PET-MAD-S 1.6 (machine-learned potential) predicts that AuAl2S3I in Cm has an atomic volume of 24.2 Å3/atom.
DFT-PBEsol predicts that PbSnTeSe in P21/m has an atomic volume of 29.7 Å3/atom.
rVV10 predicts that ordered Bi2Se0.5Te2.5 in R-3m, no. 166 has an atomic volume of 35.0 Å3/atom.
DFT-r2SCAN gives TaP in I41md (-1.6% biaxial strain in the (001) plane) an atomic volume of 15.5 Å3/atom.
DFT-r2SCAN predicts that Pt2IrCo2Gd in Imma, no. 74 (remark: doubtful) has an atomic volume of 16.6 Å3/atom.
DFT-r2SCAN gives Ag2Pt4Mg2B in I4/mmm, no. 139 an atomic volume of 15.3 Å3/atom.
rVV10 gives LiI in P-3m1, no. 164 an atomic volume of 31.9 Å3/atom. Measurements on LiI (Fm-3m) find a volume of 27.00 Å³/atom (diffraction).
DFT-PBEsol gives AlGa5N2Sb4 in P3m1, no. 156 an atomic volume of 22.6 Å3/atom.
LDA+SOC gives Li2CdI4 in I-42m an atomic volume of 33.0 Å3/atom.
PET-MAD-S 1.6 (machine-learned potential) gives HfMgF6 in Fm-3m, no. 225 an atomic volume of 15.7 Å3/atom.
DFT-PBEsol predicts that Ti4CN3 in Amm2, no. 38 has an atomic volume of 9.8 Å3/atom.
DFT (LDA) predicts that Si3GeN4 in Pm has an atomic volume of 12.6 Å3/atom.
DFT-PBEsol gives NbCoGa2 in P4/mmm an atomic volume of 13.7 Å3/atom.
LAK gives Hf4N2AsSb in P-6m2 an atomic volume of 16.4 Å3/atom.
DFT-PBEsol gives Ga3InAs3N in Pm, no. 6 (+2.4% uniaxial strain along [001]) an atomic volume of 20.8 Å3/atom.
DFT-r2SCAN gives PtPdTi6 in Pm-3, no. 200 (+0.75% biaxial strain in the (110) plane) an atomic volume of 16.0 Å3/atom.
PET-OMat-S (machine-learned potential) predicts that Hg3MgSe2Te2 in Cmm2, no. 35 has an atomic volume of 32.9 Å3/atom.
DFT-HSE06 predicts that OsLaSi3 in I4mm, no. 107 has an atomic volume of 18.1 Å3/atom.
optB88-vdW gives SnZn2Ru4Ge in P4/mmm, no. 123 an atomic volume of 14.6 Å3/atom.
HSE06+D3 predicts that 1T-CaI2 has an atomic volume of 42.2 Å3/atom.
DFT-PBEsol predicts that Sc2GeSnO6 in R3, no. 146 has an atomic volume of 12.3 Å3/atom.
vdW-DF2 predicts that SrGe2 in I41/amd has an atomic volume of 28.8 Å3/atom. When SrGe2 (P-3m1) is measured, the volume is 25.11 Å³/atom (diffraction).
DFT-PBEsol predicts that Pt3W2 in I4/mmm, no. 139 has an atomic volume of 15.1 Å3/atom.
AM05 gives GaZnCoAg in F-43m, no. 216 an atomic volume of 13.4 Å3/atom.
DFT-HSE06 gives Mg2C3 in C2/m, no. 12 an atomic volume of 10.8 Å3/atom.
DFT-r2SCAN gives K2NaLiS2 in P-4m2 an atomic volume of 23.8 Å3/atom.
vdW-DF-C09 predicts that ScLi2O6I in R-3, no. 148 (at 8 GPa) has an atomic volume of 10.2 Å3/atom.
DFT-PBEsol gives Zn2CdCaTe4 in P-4m2, no. 115 an atomic volume of 32.8 Å3/atom.
DFT-r2SCAN predicts that Ga3B4P7 in I-4m2, no. 119 (-3% biaxial strain in the (100) plane) has an atomic volume of 14.4 Å3/atom.
DFT-PBEsol gives ZrMgN2 in R-3m, no. 166 (-1% biaxial strain in the (0001) plane) an atomic volume of 11.1 Å3/atom.
DFT-PBEsol gives Zr2N in P-31m, no. 162 an atomic volume of 15.6 Å3/atom.
DFT-r2SCAN gives IrMoZrTi in F-43m, no. 216 an atomic volume of 16.5 Å3/atom.